1. NbRuIn2Sn3 (space group Cmce): r²SCAN atomic volume 23 A^3/atom
2. Zr4C3 (space group I41/acd): r²SCAN atomic volume 15 A^3/atom
3. Gd3CuO6 (space group P-1): r2SCAN+U atomic volume 13 A^3/atom
4. MnFeGe2 (space group Amm2): r²SCAN atomic volume 15 A^3/atom
5. BiRuTaO7 (space group P21/c): r2SCAN+rVV10 atomic volume 13 A^3/atom
6. NbW2Mn4B4 (space group I4/mmm): r²SCAN atomic volume 10 A^3/atom
7. Cd2Sc2O5 (space group C2/m): r²SCAN atomic volume 13 A^3/atom
8. CsScGeI6 (space group F-43m): r2SCAN+rVV10 atomic volume 44 A^3/atom
9. TlBiFe4O9 (space group Pmc21): r²SCAN atomic volume 13 A^3/atom
10. Fe2SiO4 (space group R3m): r²SCAN atomic volume 10 A^3/atom; vs lab value: Fe2SiO4 (Pnma): volume = 10.98 Å³/atom (diffraction)
11. GdRuO4 (space group Pca21): HSE06 atomic volume 13 A^3/atom
12. H2Si6CO11 (space group Cm): r2SCAN+rVV10 atomic volume 17 A^3/atom
13. SrZnAl2S5 (space group P21): r²SCAN atomic volume 23 A^3/atom
14. Ge2TeS6 (space group P1): r2SCAN+rVV10 atomic volume 27 A^3/atom
15. WCo5Ir2B2 (space group C2/m): r²SCAN atomic volume 11 A^3/atom
16. ScRu3Ge (space group Fm-3m): r²SCAN atomic volume 15 A^3/atom
17. alpha″-Fe8N: r²SCAN atomic volume 11 A^3/atom
18. MnThN3 (space group Pm-3m): r²SCAN atomic volume 11 A^3/atom
19. Ni4Pd11In (space group I4/mmm): r²SCAN atomic volume 14 A^3/atom
20. Sc3MoO6 (space group Ia-3): r2SCAN+U atomic volume 12 A^3/atom
21. WSb2Se5 (space group C2): r2SCAN+rVV10 atomic volume 26 A^3/atom
22. RuNF2 (space group P21/c): r2SCAN+rVV10 atomic volume 11 A^3/atom
23. LaNi2As2 (space group I4/mmm): r²SCAN atomic volume 17 A^3/atom
24. SrMn2As2 (space group I4/mmm): r²SCAN atomic volume 22 A^3/atom